Simulation summary

- orthorhombic BaCaTi2O6 (Pmm2, No. 25), +3% uniaxial strain along [010]: DFT-PBE calculated electronic band gap 1.99 eV
- rhombohedral MnFeCo3Pt3 (R-3m, No. 166): DFT (r2SCAN) calculated electronic band gap 0.00 eV
- mohite (Cu2SnS3), +0.8% biaxial strain in the (100) plane: DFT-PBEsol calculated electronic band gap 0.00 eV
- chalcopyrite MgGeAs2: PBE0@PBE calculated electronic band gap 2.04 eV
- tetragonal Na2Hg (I4/mcm, No. 140): DFT-PBE calculated electronic band gap 0.00 eV
- monoclinic Na2Sb2TeSe3 (Pm, No. 6), -3% biaxial strain in the (001) plane: DFT-PBE calculated electronic band gap 0.82 eV
- Lu2GaAlO6 (R3): DFT-PBEsol (remark: doubtful) calculated electronic band gap 3.69 eV
- orthorhombic Y2Se2HI (Pmm2, No. 25): PBE+D3(BJ) calculated electronic band gap 0.21 eV
- rhombohedral ordered Sn0.125Si0.875C (R3m, No. 160), -1.5% uniaxial strain along [0001]: GFN1-xTB (tight binding) calculated electronic band gap 1.71 eV
- CsKAgInCl6 (P4/nmm): DFT-PBEsol calculated electronic band gap 0.77 eV
- monoclinic PtSSe (C2, No. 5): GFN1-xTB (tight binding) (remark: doubtful: this method may have relaxed the cell to another structure than the given one) calculated electronic band gap 0.00 eV
- tetragonal CsReS4 (I41/amd, No. 141): DFT-PBE calculated electronic band gap 1.23 eV
- NaLi2Sc3N3Cl3 (Cm): hybrid DFT (HSE06) calculated electronic band gap 4.78 eV
- trigonal InGaAlP3 (P3m1, No. 156), +2% biaxial strain in the (0001) plane, other dimensions held: GW (G0W0@LDA) calculated electronic band gap 1.62 eV
- hexagonal HfSe2 (P63/mmc, No. 194): rVV10 calculated electronic band gap 0.00 eV; vs observed: HfSe2 (P-3m1): band gap 1.1 eV
- tetragonal LuNi2B2C (I4/mmm, No. 139), +2.4% biaxial strain in the (110) plane: DFT-PBEsol calculated electronic band gap 0.00 eV; vs observed: unstrained LuNi2B2C (I4/mmm): band gap 0 eV (a metal, no gap)
- alpha-KHF2 (I4/mcm, No. 140), +0.75% uniaxial strain along [110]: HSE06+D3(BJ) calculated electronic band gap 9.35 eV
- monoclinic Hf3Mo3CN5 (P2/m, No. 10): DFT-PBE calculated electronic band gap 0.00 eV
- cubic Ca3AsCl3 (Pm-3m, No. 221): GW (G0W0@PBEsol) calculated electronic band gap 3.31 eV
- ZrN (P63/mmc), +3% biaxial strain in the (0001) plane, other dimensions held: DFT-PBE calculated electronic band gap 0.00 eV; vs observed: unstrained ZrN (NaCl type, Fm-3m): band gap 0 eV (a metal, no gap)
- cubic Rb2NiF6 (Fm-3m, No. 225), +1% biaxial strain in the (001) plane: hybrid DFT (HSE06) calculated electronic band gap 4.40 eV
- FeBN2 (P-6m2): rev-vdW-DF2 calculated electronic band gap 0.00 eV
- rhombohedral GeBi2Te4 (R3m, No. 160): HSEsol (remark: doubtful: the step to a band edge, which was taken from another method's bands, may not hold here) calculated electronic band gap 0.45 eV; vs observed: GeBi2Te4 (trigonal, R-3m): band gap 0.19 eV
- hexagonal ordered Na0.5Li0.5S (P63/mmc, No. 194), +1.6% uniaxial strain along [1-100], other dimensions held: GW (G0W0@PBEsol) calculated electronic band gap 2.42 eV